First-principles data

compound	symmetry	system	method	remark	result	expt.
InSiO3	P-31m	lattice fixed to that of InGeO3	SevenNet-l3i5 (machine-learned potential)	-	isotropic shear modulus μ (Hill approximation) 43.02 GPa; Young's modulus E in the Hill approximation 109.0 GPa; second-order elastic constant C11 157.8 GPa; second-order elastic constant C12 62.20 GPa; second-order elastic constant C13 31.31 GPa; second-order elastic constant C33 141.9 GPa	-
WMoRu5Ag	Amm2	(001) in-plane biaxial strain of +2.4%	r2SCAN	-	lattice constant a 4.488 Å; lattice constant b 5.669 Å; c-axis length 9.306 Å; theoretical density 12.53 g/cc; average nearest-neighbor distance 2.675 Å; shortest Ru nearest-neighbour distance 2.626 Å	-
CaVCrB6	Imm2	(001) in-plane biaxial strain of -0.8%	HSE06	-	mean density of states in a window of roughly ±0.2 eV centred on EF 0.285 states/eV per atom; E_strained − E_unstrained 1.713 meV/atom; average of the two in-plane principal stresses (tension taken as positive) -3.789 GPa	-
Ca3CdNb2O9	P-3m1	-	CHGNet 0.3.0 (machine-learned potential)	without LO-TO splitting	highest Γ-point phonon frequency 851 cm^-1	-
KInSe2	I-42d	-	PBEsol	-	average volume per atom 32.0 A^3/atom	KInSe2 (C2/c): volume = 31.17 Å³/atom (diffraction)
Ag2Li2TiS4	C2	-	PET-OMat-S (machine-learned potential)	-	E − E(I-42m ordering) -20.18 meV/atom	-
C6H5NO3	P21/m	at 4 GPa	rev-vdW-DF2	-	hole eff. mass (directional harmonic avg.) 1.750 m_0	-
Sr2SnH8	C2/m	-	HSE06	-	theoretical minimum direct band gap 3.558 eV	-
D03 triiron silicide	-	-	rVV10	-	theoretical Eg 0.00 eV	band gap = 0 eV (metallic, no gap)
UPdZn4	F-43m	-	mBEEF	-	average volume per atom 16.6 A^3/atom	-
Hf3RhCo2Al3	P-62m	-	r2SCAN	-	lattice constant a 6.984 Å; c-axis length 3.355 Å; theoretical density 9.809 g/cc; average nearest-neighbor distance 2.586 Å	-
Zr2HfCu3	P4/mmm	-	PBEsol	-	formation energy per atom -0.11 eV per atom	-
V5Zn2Al	I4/mmm	-	HSE06	-	average volume per atom 13.5 A^3/atom	-
CdSiBr6	R-3	-	r2SCAN	-	average volume per atom 27.3 A^3/atom	-
TaNbN2	Pmma	-	r2SCAN	-	formation energy per atom -1.28 eV per atom	-
Pt3Ni4Cu	I4/mmm	at p = 15 GPa	PBEsol	-	lattice constant a 3.680 Å; c-axis length 13.82 Å; theoretical density 15.68 g/cc; average nearest-neighbor distance 2.508 Å; shortest Cu nearest-neighbour distance 2.495 Å; distance from copper to the furthest atom in its first coordination sphere 2.602 Å	-